| Crystal | Symmetry | lab value | Theory | Atomic volume [Å³/atom] |
|---|---|---|---|---|
| YCr$_2$Si$_2$C | P4/mmm | - | DFT (r2SCAN) | 14 |
| Ge$_3$TeSe$_2$ | R3m | - | r2SCAN+D4 | 26 |
| NdCu3Ru4O12 | Im-3 | volume = 10.36 Å³/atom (diffraction) | DFT (r2SCAN) | 10 |
| AcBiFe2O6 | Imm2 | - | r2SCAN+U | 13 |
| CaThI$_6$ | P$\bar{3}$1c | - | r2SCAN+rVV10 | 43 |
| AuScF$_8$ | C2/m | - | r2SCAN+rVV10 | 17 |
| Na$_4$Ga$_2$SnO$_7$ | P2$_1$ | - | r2SCANh | 14 |
| ZrSi$_3$C$_4$ | P3m1 | - | DFT (PBE) | 11 |